Computed values

Within DFT (PBEsol), a (0001) slab of hexagonal lanthanum chloride (P6_3/m) (10.8 Å thick film) is found to have an E_vac − E_CBM of 3.0 eV.
Within SCAN, ScRu2 (P63/mmc) is found to have an electronic density of states near the Fermi level (within about 0.4 eV) of 0.950 states/eV per atom.
Nb_{Zr} in tetragonal zirconia (1 in every 8 substituted) was studied in DFT (PBEsol), where its total magnetic moment per cell equals 1 Bohr magnetons and its max. atomic spin moment ms equals 0.706 Bohr magnetons.
A (100) slab of HInO2 (Pmn2_1) (10.0 Å thick film) was studied in LAK, where its E_vac − E_VBM equals 6.7 eV.
alpha-silicon nitride was studied in WC (remark: doubtful: it includes the strain energy of another functional's geometry), where its heat of formation equals -1.2 eV/atom. As measured, it has a formation enthalpy of -828.9 kJ/mol (α).
A (100) slab of SrCoNiAs2 (I-4m2) (6.0 Å thick film) was studied in DFT (PBE), where its surface energy σ equals 0.9 J m⁻².
Within DFT (PBEsol), Sr3P4 (Fdd2) is found to have a computed band gap of 0.8 eV.
Within DFT (PBE), the (10-10) surface of LiTlGe (P63mc) (7.8 Å film) (remark: doubtful: it includes the strain energy of another functional's geometry) is found to have a surface energy σ of 0.4 J m⁻².
CoNi3Si8 (P4/mmm) was studied in DFT-LDA, where its electronic density of states near the Fermi level (within about 0.4 eV) equals 0.197 states/eV per atom.
Within DFT-LDA, a (110) surface slab of indium antimonide (thickness of about 9 Å, with substitution of the outermost Sb by As) is found to have an E_vac − E_VBM of 5.0 eV.
BiSb3Se2Te2S2 (Cm) was studied in PBE+D3(BJ), where its mean Te–neighbor distance (3 nearest neighbors) equals 3.026 Å and its mean S–neighbor distance (3 nearest neighbors) equals 2.820 Å.
A (100) slab of Sr2CuO2Br2 (I4/mmm) (8.0 Å thick film) was studied in DFT-LDA, where its electronic density of states near the Fermi level (within about 0.2 eV) equals 0.364 states/eV per atom.
spinel cadmium indate was studied in MACE-MPA-0+D3(BJ) (machine-learned potential), where its mean atomic volume equals 14 Å3/atom. Experiment gives it a volume of 13.75 Å³/atom (diffraction).
Within DFT (PBEsol), Cs6KRbBr4I4 (C2/m) is found to have a mean atomic volume of 48 Å3/atom.
Within rev-vdW-DF2, an atomically thin sheet of ordered W0.5Mo0.5SeTe (Pm) (number of layers: 1) is found to have an avg. NN distance rNN of 2.602 Å, a height difference Δz between the highest and lowest atoms of 3.784 Å, an a of 3.414 Å and a b-axis length of 5.887 Å.
Within DFT (r2SCAN), ordered BaMo0.5W0.5O4 (I-4) (remark: doubtful) is found to have an average electron effective mass of 2.32 m0.
A (001) slab of rock-salt hafnium nitride (Fm-3m) (6.7 Å thick film) was studied in WC (remark: doubtful: it includes the strain energy of another functional's geometry), where its surface energy σ equals 1.6 J m⁻².
Within DFT (r2SCAN), neutral V_{Y} in YIr2Si2 (I4/mmm) (25 atoms per supercell, pure elements as reference) is found to have a ΔEf of 4.4 eV.
Within DFT (PBE), neutral O_{i} in B2AsSb (P-4m2) (32 atoms per supercell, pure elements as reference) is found to have a ΔEf of -1.0 eV.
Within DFT (PBE), neutral V_{As} in Li2Mg3As2S (P4/mmm) (32-atom supercell) is found to have a mean radial shift ⟨Δr⟩ of the defect's first neighbours (negative if inward) of 0.174 Å and a largest displacement magnitude among host-lattice atoms of 0.421 Å.
A (11-20) slab of breithauptite (nickel antimonide) (P6_3/mmc) (3.9 Å thick film) was studied in DFT (r2SCAN), where its vacuum work function equals 4.4 eV.
Al substituting for Mg in MgCuSn (F-43m) (1 in 8) was studied in DFT-LDA (remark: doubtful: it includes the strain energy of another functional's geometry), where its ΔE_sub equals 0.2 eV.
Ga_{Si} (next to 4 Si) in Si3C (P-4m2) (biaxial ε∥ = +1.2% on (001), doping level 1/24) was studied in GFN1-xTB (tight binding), where its electronic density of states near the Fermi level (within about 0.4 eV) equals 0.227 states/eV per atom.
Mo_{Re} in ReRu3 (P6_3/mmc) (1 in every 6 substituted) was studied in DFT (PBE), where its ΔE_sub equals 0.1 eV.
Within HSE06@PBE, a (100) slab of ordered Si0.5Ge0.5O2 (P2_1) (13.0 Å thick film) is found to have a computed band gap of 3.4 eV.
Within MACE-MPA-0 (machine-learned potential), Bi3AsAl4O12 (R3m) is found to have a heat of formation of -2.2 eV/atom.
Within r2SCAN+SOC, a (010) slab of ordered TiSi0.5Ge0.5 (C2/m) (3.6 Å thick film) is found to have an electronic density of states near the Fermi level (within about 0.2 eV) of 1.183 states/eV per atom.
cubic potassium hexachlorostannate (Fm-3m) was studied in DFT (r2SCAN), where its computed band gap equals 2.9 eV.
Within DFT (PBEsol), a (0001) slab of 4H-silver (P6_3/mmc) (12.1 Å thick film) is found to have a vacuum work function of 4.6 eV. In experiments on Ag (Fm-3m), the work function is 4.26 eV (flagged relatively uncertain, photoemission).
A (11-20) slab of ordered Ga0.5Sc0.5N (R3m) (9.9 Å thick film) was studied in DFT (r2SCAN), where its E_vac − E_CBM equals 2.3 eV.
Neutral Si_{Hf} (site 3 of 3) in ordered HfSn0.25Ge0.25Si0.5O4 (P-4m2) (24-atom supercell) was studied in PBE0@PBE, where its computed largest Eg near the Fermi energy equals 4.622 eV and its computed energy separation between the highest filled and lowest empty states equals 4.622 eV.
Within RPBE, ordered Hf2Al0.25Ga0.75 (P422) is found to have an electronic density of states near the Fermi level (within about 0.4 eV) of 0.939 states/eV per atom.